Calculated properties

| formula | symmetry | system | functional | volume [Å³ per atom] | measured |
|---|---|---|---|---|---|
| Al7MoPt3W | P312 | (11-20) biaxial strain, ε = -4.5% | DFT-PBE | 15 | - |
| La2Si3Y2 | P-6m2 | - | DFT (LDA) | 30 | - |
| GeMgN4Pb2 | I-4 | - | DFT (LDA) | 15 | - |
| C2Ca | R-3m | - | DFT-PBEsol | 17 | C2Ca (P-1): volume = 16.32 Å³/atom (diffraction) |